{"compound": "HoAgO2", "space_group": "R-3m", "method": "r2SCAN meta-GGA", "bulk modulus B [GPa]": 121}
{"compound": "LiGa₅S₈", "space_group": "C2", "method": "r²SCAN+rVV10", "bulk modulus B [GPa]": 47}
{"compound": "V3Ni10Cu5Pb2", "space_group": "P-4m2", "method": "r2SCAN meta-GGA", "bulk modulus B [GPa]": 108}
{"compound": "Fe₇Rh₂Al", "space_group": "P4/mmm", "method": "r2SCAN meta-GGA", "bulk modulus B [GPa]": 193}
{"compound": "Ba₃PtO₄", "space_group": "Pmm2", "method": "r2SCAN meta-GGA", "bulk modulus B [GPa]": 93}
{"compound": "GaTa₃Se₆", "space_group": "P6₃22", "method": "r2SCAN meta-GGA", "bulk modulus B [GPa]": 36}
{"compound": "PdCu₆Au₆Zn₃", "space_group": "P4/mmm", "method": "r2SCAN meta-GGA", "bulk modulus B [GPa]": 151}
{"compound": "ReAg₆Al₂", "space_group": "I4/mmm", "method": "DFT (PBEsol)", "bulk modulus B [GPa]": 130}
{"compound": "Ti₆MnCu₄Cd₂", "space_group": "I4/mmm", "method": "r2SCAN meta-GGA", "bulk modulus B [GPa]": 127}
{"compound": "SrSiC₃", "space_group": "P6/mmm", "method": "r2SCAN meta-GGA", "bulk modulus B [GPa]": 110}
{"compound": "La₅Ni₂Si₃", "space_group": "Cmcm", "method": "r2SCAN meta-GGA", "bulk modulus B [GPa]": 50}
{"compound": "LiMgBN₂", "space_group": "I4̄m2", "method": "r2SCAN meta-GGA", "bulk modulus B [GPa]": 87}
{"compound": "BeGa₂SiN₄", "space_group": "I4̄", "method": "r2SCAN meta-GGA", "bulk modulus B [GPa]": 216}
{"compound": "Ni4GaP", "space_group": "Pmc21", "method": "r2SCAN meta-GGA", "bulk modulus B [GPa]": 184}
{"compound": "ScTaAl₂", "space_group": "I4/mmm", "method": "r2SCAN meta-GGA", "bulk modulus B [GPa]": 120}
{"compound": "FeOF", "space_group": "P2/m", "method": "r²SCAN+U", "bulk modulus B [GPa]": 148}
{"compound": "InBO₃", "space_group": "P6̄2c", "method": "r2SCAN meta-GGA", "bulk modulus B [GPa]": 123, "experiment": "InBO3 (R-3c): bulk modulus = 158 GPa (synchrotron powder XRD in a diamond anvil cell at room temperature)"}
{"compound": "Hf₅In₇Ga₅Sn₃", "space_group": "F222", "method": "DFT-LDA", "bulk modulus B [GPa]": 103}
{"compound": "MnHf(BO₃)₂", "space_group": "R3̄", "method": "r²SCAN+U", "bulk modulus B [GPa]": 149}
{"compound": "Cd₄Te₂SeS", "space_group": "Pc", "method": "r²SCAN+rVV10", "bulk modulus B [GPa]": 50}
{"compound": "NbMo₂O₆", "space_group": "P4₂/mnm", "method": "r2SCAN meta-GGA", "bulk modulus B [GPa]": 225}
{"compound": "KTa₄Si₈N₁₆", "space_group": "P6̄m2", "method": "r2SCAN meta-GGA", "bulk modulus B [GPa]": 96}
{"compound": "Al12Hf35N25", "space_group": "C2/m", "method": "r2SCAN meta-GGA", "bulk modulus B [GPa]": 200}
{"compound": "Zr5InBi3", "space_group": "P63/mcm", "method": "r2SCAN meta-GGA", "bulk modulus B [GPa]": 103}